| Compound | Space group | System | Theory | Remark | Result | measured |
|---|---|---|---|---|---|---|
| tetragonal WV₂O₆ | #136 | uniaxial [100] strain of +0.75% | r²SCAN | - | volume 10.5 Å³ per atom | unstrained WV2O6 (P42/mnm): volume = 10.55 Å³/atom (diffraction) |
| Mn2Co3Ge | P-3m1 | at 6 GPa | HSE06 | doubtful: the cell isn't fully relaxed | theoretical band gap 0.00 eV | - |
| triclinic C₁₈H₁₀Cl₂O₂S₂ | #2 | at 2 GPa | HSE06+D3 | - | theoretical band gap 1.94 eV | C18H10Cl2O2S2 (P-1) at ambient pressure: optical gap = 2.08 eV (295 K, optical spectroscopy) |
| monoclinic WSn₂S₆ | #12 | uniaxial [010] strain of +1% | r²SCAN+rVV10 | - | longest distance from W to its first shell of neighbours 2.469 Å; mean transverse strain -0.172 % | - |
| monoclinic AuAg₂Sn₄ | #12 | - | HSE06 | doubtful: it includes the strain energy of another functional's geometry | formation energy 0.01 eV per atom | - |
| V2AlO6 | C2/m | - | SevenNet-l3i5 (machine-learned potential) | doubtful: it relaxed to a cell whose proportions differ from the given one's by over 8% | lowest optical phonon at the zone centre (negative if imaginary) -535.7 cm⁻¹ | - |
| orthorhombic calcium scandate | #62 | +4.5% strain along the [010] axis, no transverse cell relaxation | PBE0 | - | theoretical smallest direct gap 5.941 eV | - |
| CsMnBr3 | Pm-3m | - | PBEsol+DMFT | - | theoretical band gap 3.18 eV | - |